First-principles data

HfTiMoNi (P4mm), (110) facet, 9.0 Å slab by HSE06 -> computed bandgap 0.0 eV
Hf3ZrN3 (R3m), B substitutional on N (site 3 of 3), on 1 of 12 sublattice sites by r2SCAN -> cell length a 3.226 Å, c 31.66 Å, mean dopant-site bond length (CN = 6) 2.313 Å, relative change in mean atomic volume 1.384 %
Fe4CoAl2 (R-3m) by HISS -> computed bandgap 0.0 eV
FePd6Cu2 (Fmmm) by EAM (force field) -> G_Hill 49.20 GPa, Hill Young's modulus EH 134.7 GPa, VRH Poisson's ratio 0.369, isotropic aggregate VP 4.660 km s⁻¹, transverse elastic wave velocity in the polycrystal 2.122 km s⁻¹, Debye temperature (elastic) 296.4 K
CsVCl6 (C2/m), (010) facet, 10.3 Å slab by HSE06 -> computed lowest direct band-gap energy E_dir 1.923 eV
Ba2ZnIn3Ga4 (P-4m2), neutral Ga vacancy (site 3 of 3), 30-atom cell by PBEsol -> electronic density of states near the Fermi level (within about 0.4 eV) 0.378 states/eV per atom
Au2CuZn4 (R-3m), neutral Cu vacancy, 28-atom cell by PBEsol (remark: doubtful) -> electronic density of states near the Fermi level (within about 0.4 eV) 0.258 states/eV per atom
Ir4CuGa3 (Fmmm) by HSE06 -> electronic density of states near the Fermi level (within about 0.4 eV) 0.219 states/eV per atom
Zr4ZnC2Bi (P-6m2) by PBEsol -> electronic density of states near the Fermi level (within about 0.4 eV) 0.576 states/eV per atom
SrGa2O4 (Fd-3m) by r2SCAN -> computed bandgap 2.7 eV; vs experiment: SrGa2O4 (phase not stated): optical gap 4.7 eV (optical absorption)
RuB2 (Pmmn) by r2SCAN -> electronic density of states near the Fermi level (within about 0.4 eV) 0.228 states/eV per atom, G_Hill 181.4 GPa, Hill Young's modulus EH 451.9 GPa, VRH Poisson's ratio 0.246, isotropic aggregate VP 8.427 km s⁻¹, transverse elastic wave velocity in the polycrystal 4.892 km s⁻¹; vs experiment: Young's modulus 366 GPa (polycrystal, nanoindentation)
Ti3RuCu2 (P4/mmm), neutral Ti vacancy (next to 4 Cu and 4 Ru), 24-atom cell by HSE12 -> electronic density of states near the Fermi level (within about 0.4 eV) 0.412 states/eV per atom, spin polarization P close to the Fermi level -12.81 %, largest on-site spin moment 1.225 μ_B
Ca2Sc2Sb2P (I4/mmm), (100) facet, 9.7 Å slab by SG4 -> WF 3.0 eV
GaGeSb (P-3m1), Si substitutional on Ge, on 1 of 8 sublattice sites by PBEsol -> electronic density of states near the Fermi level (within about 0.4 eV) 0.102 states/eV per atom
Hf5S6Se2Te2 (Cm) by B1WC -> computed largest gap near EF 0.699 eV, computed energy of the lowest unoccupied state relative to the highest occupied state 0.699 eV
Te4O9 (R-3), Mn substitutional on Te (4-fold site), on 1 of 8 sublattice sites by HLE17 -> M_tot per cell 3 μ_B, largest on-site spin moment 3.053 μ_B
Sc2Pt4AlGe (Amm2), neutral vacant Pt site (next to 1 Al, 2 Ge, 4 Pt and 4 Sc), 24-atom host supercell by HISS -> electronic density of states near the Fermi level (within about 0.4 eV) 0.236 states/eV per atom
ScGaO3 (P63/mmc), neutral native O interstitial, 30-atom host supercell, chemical potentials taken from the elemental phases by vdW-DF-C09 (remark: doubtful: it includes the strain energy of another functional's geometry) -> defect formation enthalpy ΔHf 0.3 eV
PtAg2 (P2/m) by r2SCAN -> cell length a 7.021 Å, b-axis length 2.825 Å, c 9.966 Å, mass density 13.81 g/cm^3, avg. NN distance rNN 2.799 Å, conventional unit-cell parameter β 91.00 deg
α-NiMoO4, Zr substitutional on Mo (site 2 of 2), on 1 of 4 sublattice sites by PBEsol -> substitution energy E_sub -1.5 eV
IrCo (P-3m1), (10-11) facet, 8.8 Å slab by HSE06 (remark: doubtful: it includes the strain energy of another functional's geometry) -> specific surface energy 2.6 J/m2
AlTaO4 (P21) by PBEsol -> atomic volume 10 Å^3/atom; vs experiment: AlTaO4 (C2/m): volume 11.73 Å³/atom (diffraction)
Sc5AgSe8 (F-43m) by r2SCAN -> atomic volume 25 Å^3/atom
Zr2Sn3S5Se5 (P3m1), Cl substituting for S (site 3 of 5), 1 in 15 by r2SCAN+D3(BJ)-ATM -> substitution energy E_sub -0.2 eV
LaRu2In2B (P4/mmm) by r2SCAN -> atomic volume 19 Å^3/atom
IrRhAl4 (C2/m), (010) facet, 5.4 Å slab by HSE06 (remark: doubtful: it includes the strain energy of another functional's geometry) -> specific surface energy 2.4 J/m2
ordered Sc0.75In0.25N (Pmmn), (001) facet, 12.7 Å slab by HSE12 -> electron affinity (EA) 3.9 eV
ordered In0.5Ga0.5As (I-42m), Pb substitutional on Ga (site 2 of 2), 12.5% Pb-doped by LDA -> computed energy of the lowest unoccupied state relative to the highest occupied state 0.000 eV
SrSnS3 (R-3), (11-20) facet, 10.2 Å slab by r2SCAN+rVV10 -> ionisation energy 6.0 eV
SnSTe (I41md), Se substitutional on Te, on 1 of 8 sublattice sites by PBEsol -> cell length a 7.583 Å, c 11.08 Å, mean dopant-site bond length (CN = 4) 2.899 Å, relative change in mean atomic volume -0.814 %
Co2ZrSi2 (I4/mmm), Zn substitutional on Zr, on 1 of 5 sublattice sites by AM05 -> electronic density of states near the Fermi level (within about 0.4 eV) 0.564 states/eV per atom
Hf3V3Ag4 (Amm2) by r2SCAN -> atomic volume 17 Å^3/atom